We ran r2SCAN+SOC on LuNbO₄ (space group I4₁/amd) (at 6 gigapascals) and found that its theoretical E_g^dir is 4.394 eV.
We ran evGW0@r2SCAN on TlK4CuO2S (space group P4/mmm) and found that its theoretical E_g^dir is 2.473 eV.
We ran DD-r2SCANH on rhombohedral Al₄C₃ (space group R3̄m) (+2% (101̄0) biaxial strain, out-of-plane dimension fixed) and found that its theoretical E_g^dir is 3.093 eV.
When K₄GaI₅ (space group I4) is calculated with RS-DDH+SOC, the theoretical E_g^dir is 4.866 eV.
When CdZnGeSe₄ (space group I4̄) (uniaxial [100] strain of +2.4%) is calculated with optB88-vdW, the theoretical E_g^dir is 0.800 eV.
When 4H-SnS₂ (space group P6₃mc) (at 1.5 gigapascals) is calculated with r2SCAN0, the theoretical E_g^dir is 3.230 eV. In the lab, SnS2 (P-3m1) at ambient pressure shows a smallest direct gap of 2.88 eV (optical measurement).
We ran r2SCAN+SOC on Ag₂MgGeSe₂Te₂ (space group C2) and found that its theoretical E_g^dir is 0.382 eV.
When BaMgBiF (space group P4/nmm) (under biaxial strain of +2% in the (001) plane) is calculated with PBEsol, the theoretical E_g^dir is 0.973 eV. As measured, unstrained BaMgBiF (LaOAgS-type (1111) tetragonal, P4/nmm) has a band gap of 0.9 eV (powder, diffuse reflectance).